{"formula": "hexagonal S2 W1", "sg": "P6_3/mmc, no. 194", "xc": "r2SCAN+D3(BJ)-ATM", "remark": "without LO-TO splitting", "highest optical phonon frequency at Γ [cm^-1]": 443, "experimental value": "highest zone-centre phonon = 438 cm⁻¹ (at 300 K, by infrared reflectance, on a pressed pellet)"}
{"formula": "2H-WTe2", "sg": "P63/mmc", "xc": "rVV10", "remark": "without LO-TO splitting", "highest optical phonon frequency at Γ [cm^-1]": 231}
{"formula": "orthorhombic Ag1 Au1 Se1", "sg": "Cmcm, no. 63", "case": "using the AgAuS cell parameters", "xc": "GGA-PBEsol", "remark": "without LO-TO splitting", "highest optical phonon frequency at Γ [cm^-1]": 228}
{"formula": "zinc-blende GaAs", "sg": "F-43m, no. 216", "case": "ε_[001] = -2%, uniaxial", "xc": "GGA-PBE", "remark": "without LO-TO splitting", "highest optical phonon frequency at Γ [cm^-1]": 260, "experimental value": "unstrained GaAs (F-43m): highest zone-centre phonon = 269 cm⁻¹ (far-infrared ellipsometry)"}
{"formula": "MgZnO2", "sg": "R3m", "case": "-1.5% biaxial strain in the (0001) plane", "xc": "GGA-PBE", "remark": "without LO-TO splitting", "highest optical phonon frequency at Γ [cm^-1]": 539}
{"formula": "anti-Ruddlesden-Popper Sr4Sb2O", "sg": "I4/mmm", "xc": "SevenNet-0 (machine-learned potential)", "remark": "without LO-TO splitting", "highest optical phonon frequency at Γ [cm^-1]": 282}
{"formula": "tetragonal C2 Ge1 Pb1", "sg": "P-4m2, no. 115", "case": "ε_[110] = +1%, uniaxial", "xc": "PBE+D3", "remark": "without LO-TO splitting", "highest optical phonon frequency at Γ [cm^-1]": 614}
{"formula": "W3MoO12", "sg": "R-3", "xc": "PET-OMAD-S (machine-learned potential)", "remark": "without LO-TO splitting", "highest optical phonon frequency at Γ [cm^-1]": 995}
{"formula": "monoclinic Cd1 Cl1 S2 Sc1", "sg": "P2/m, no. 10", "xc": "LDA", "remark": "without LO-TO splitting", "highest optical phonon frequency at Γ [cm^-1]": 351}
{"formula": "ordered GaTe0.5Se0.5", "case": "two-dimensional structure, +1% in-plane biaxial strain", "xc": "GGA-PBEsol", "remark": "without LO-TO splitting", "highest optical phonon frequency at Γ [cm^-1]": 293}
{"formula": "wurtzite GaN", "sg": "P6_3mc, no. 186", "case": "ε_[1-100] = +2.4%, uniaxial", "xc": "GFN1-xTB (tight binding)", "remark": "without LO-TO splitting", "highest optical phonon frequency at Γ [cm^-1]": 458, "experimental value": "unstrained GaN (P63mc): highest zone-centre phonon = 692 cm⁻¹ (300 K, inelastic x-ray scattering)"}
{"formula": "4H-ZnS", "case": "(0001) in-plane biaxial strain of -4.5%, no out-of-plane cell relaxation", "xc": "GGA-PBE", "remark": "without LO-TO splitting", "highest optical phonon frequency at Γ [cm^-1]": 363, "experimental value": "unstrained ZnS (F-43m): highest zone-centre phonon = 277.5 cm⁻¹ (16 K, Raman scattering)"}
{"formula": "trigonal C2 Hf1 Mo2 Nb1", "sg": "P3m1, no. 156", "xc": "PET-OMat-S (machine-learned potential)", "remark": "without LO-TO splitting", "highest optical phonon frequency at Γ [cm^-1]": 624}
{"formula": "AuGaTe2", "sg": "R-3m", "xc": "PET-OMAD-S (machine-learned potential)", "remark": "without LO-TO splitting", "highest optical phonon frequency at Γ [cm^-1]": 136}
{"formula": "tetragonal ordered Ta0.5Nb0.5C", "sg": "P4/mmm, no. 123", "case": "ε_[110] = +0.75%, uniaxial", "xc": "PET-OMat-S (machine-learned potential)", "remark": "without LO-TO splitting", "highest optical phonon frequency at Γ [cm^-1]": 573}
{"formula": "tetragonal F4 Pb1 Sr1", "sg": "P4/mmm, no. 123", "case": "using the SrCaF4 cell parameters", "xc": "PET-MAD-S 1.6 (machine-learned potential)", "remark": "without LO-TO splitting", "highest optical phonon frequency at Γ [cm^-1]": 383}